Calculated properties

According to HSE06@PBE, a sheet of WMoTe4 [Pmmn] (1 layer) has a computed band gap of 1.50 eV.

According to GGA-PBE, the (110) surface of galena (PbS) [Fm-3m] (10.6 Å film) has an ionization potential of 4.35 eV. Experiment gives PbS (Fm-3m) an ionisation energy of 5 eV (photoemission threshold).

At the GGA-PBE level, hexagonal La3ScGe3 [P-6m2] shows a lowest optical phonon at the zone centre (negative if imaginary) of 63.70 cm⁻¹.

According to LDA, a neutral Ni vacancy in CoNiSi4 [R-3m] (24-atom cell) has a mean outward shift of the defect site's first shell of neighbours of -0.060 Å and a largest shift of a host atom of 0.079 Å.

At the GGA-PBE level, a neutral Si vacancy in Ru2GeSi [P21] (32-atom cell, from the pure elements) shows a formation energy of 2.90 eV.

According to GGA-PBE, trigonal Ga5AlN4P2 [P3m1] has a lattice constant a of 3.411 Å and a lattice constant c of 17.06 Å.

According to vdW-DF-cx, trigonal VAlBi (0001) [P3_112] (slab thickness = 4.8 Å) has a computed band gap of 0.00 eV.

At the GGA-PBE level, orthorhombic SnSiO4 (010) [Cmmm] (slab thickness = 6.4 Å) shows an electron affinity of 5.76 eV.

At the LDA level, tetragonal AlIn2GaAs4 [P-42m] shows a formation energy of -0.29 eV per atom.

According to r²SCAN, a neutral S-on-Se antisite (site 1 of 3) in Zn6S2Se3Te [P3m1] (36-atom cell) has a mean outward shift of the defect site's first shell of neighbours of -0.087 Å and a largest shift of a host atom of 0.104 Å.

According to HSE, In2Al4As3P3 [P3m1] (remark: doubtful: it includes the strain energy of another functional's geometry) has an energy of mixing from InAl2As3 and InAl2P3 in the P3m1 structure of 16.94 meV/atom.

At the r2SCAN+rVV10 level, hexagonal NbMoSe4 [P-6m2] (remark: doubtful) shows a density of states within about 0.4 eV of the Fermi level of 0.376 states/eV per atom.

According to GGA-PBE, orthorhombic HfTiGe2Si2 [F222] has a volume of 16.3 Å³ per atom.

According to LDA, a neutral Y vacancy defect (site 1 of 2) in monoclinic Sc2Y3AlN6 [P2/m] (24-atom simulation cell, with respect to the elemental phases) (remark: doubtful: it includes the strain energy of another functional's geometry) has a formation energy of 9.31 eV.

At the LDA level, a B substitutional on Ge (site 1 of 3) in monoclinic SnGe3Si2N8 [Pm] (on 1 of 6 sublattice sites) (remark: doubtful) shows a net spin moment of the cell of 0.339 μB and a largest spin moment on one atom of 0.136 μB.

At the Stillinger-Weber (force field) level, tetragonal Zn6Te4SSe [P-4m2] shows an elastic constant C44 of 31.73 GPa, a highest zone-centre vibration of the computed cell of 410.5 cm⁻¹ and an energy of mixing from Zn6S5Se and Zn6Te5Se in the P-4m2 structure of 19.76 meV/atom.

According to PBE0@PBE, the (010) surface of orthorhombic MgSiN2 [Pna21] (16.2 Å film) has a computed smallest direct gap of 5.318 eV. In the lab, MgSiN2 (Pna21) shows a smallest direct gap of 6.35 eV (film, optical transmittance).

At the r²SCAN level, an As substitutional on Se in monoclinic HfTiS2Se2 [P2/m] (doped with 25% arsenic) shows a density of states within about 0.4 eV of the Fermi level of 0.253 states/eV per atom.

At the GGA-PBE level, tetragonal CsFe2SiAs (100) [I4mm] (slab thickness = 5.5 Å) shows a net magnetic moment of 0.80 μB per atom.

At the GGA-PBE level, tetragonal SiO2 [I-4] shows a formation energy of -2.80 eV per atom. Measurements on SiO2 (P3121) find a formation enthalpy of -910.9 kJ/mol (298 K, Kubaschewski thermochemical tables).

According to PET-MAD-S 1.6 (machine-learned potential), monoclinic AgCuF4 [P2_1/c] (remark: without LO-TO splitting) has a highest zone-center phonon frequency of 603 cm⁻¹.

At the GGA-PBE level, CaMgF4 [P4/mmm] shows a highest zone-centre vibration of the computed cell of 435.6 cm⁻¹.

According to GGA-PBE, rutile NiF2 [P4_2/mnm] has a lattice constant a of 4.714 Å and a lattice constant c of 3.094 Å. Measurements on NiF2 (P42/mnm) find a = 4.65, c = 3.08 Å (rutile).

At the SevenNet-0 (machine-learned potential) level, monoclinic Ga4Al2P5As [Cm] shows a shear modulus (Hill average) of 31.16 GPa, a Young's modulus (Hill average) of 82.01 GPa, a Poisson's ratio (Hill average) of 0.316 and a Vickers hardness (empirical estimate) of 4.705 GPa.

According to GGA-PBEsol, Ga substituting for Al in AlN [Fm-3m] (1 in 16) has a computed widest gap near the Fermi level of 3.654 eV and a computed gap between filled and empty levels of 3.654 eV. When undoped AlN (hexagonal) is measured, the band gap is 6.2 eV (300 K, direct).

At the r²SCAN level, triclinic Hf8C3N5 [P-1] shows a density of states within about 0.4 eV of the Fermi level of 0.253 states/eV per atom.

According to GGA-PBE, the (10-10) surface of LiC6 [P6/mmm] (11.2 Å film) (remark: doubtful: it includes the strain energy of another functional's geometry) has a surface energy of 3.82 J/m².

According to r²SCAN, the (100) face of khatyrkite (Al2Cu) (slab thickness = 6.0 Å) has a surface energy of 1.41 J/m².

At the GGA-PBEsol level, a free-standing 2D crystal of monoclinic HfZrSe3Te [Pm] (3 monolayers) shows a work function of 5.07 eV.

According to MACE-MPA-0 (machine-learned potential), a neutral La vacancy (15-fold site) in La5Sn3 [P63/mcm] (32-atom cell, La-rich) has a formation energy of 2.07 eV.

According to HSE, a free-standing 2D crystal of orthorhombic GeAsSe [Pnna] (3 monolayers) has a computed band gap of 2.35 eV.

According to GGA-PBE, monoclinic Pd2GeSi (010) [P2_1/m] (slab thickness = 3.5 Å) has a work function of 4.55 eV.